DFT results

Q: What does PBEsol give for N1 Nb1 in No. 109?
A: The elastic stiffness c33 is 654.8 GPa, the elastic stiffness c44 is 227.8 GPa, the Poisson's ratio (Voigt–Reuss–Hill average) is 0.204, the isotropic aggregate V_P is 8.982 km s⁻¹, the S-wave velocity of the polycrystalline material is 5.477 km s⁻¹ and the θ_D^el is 818.5 K.
Experiment gives N1 Nb1 (hexagonal epsilon-N1 Nb1, P63/mmc) a Poisson's ratio of 0.272 (ceramic, 300 K, ultrasonic interferometry), a longitudinal speed of sound of 8.77 km/s (ceramic, 300 K, ultrasonic interferometry), a transverse speed of sound of 4.91 km/s (ceramic, 300 K, ultrasonic interferometry) and a Debye temperature of 738 K (ceramic, 300 K, from elastic constants, ultrasonic interferometry).

Q: What does HSE06 give for Ta1 Ti5 in No. 189?
A: The elastic stiffness c33 is 262.4 GPa, the elastic stiffness c44 is 47.61 GPa, the Poisson's ratio (Voigt–Reuss–Hill average) is 0.351, the isotropic aggregate V_P is 5.461 km s⁻¹, the S-wave velocity of the polycrystalline material is 2.617 km s⁻¹ and the θ_D^el is 338.1 K.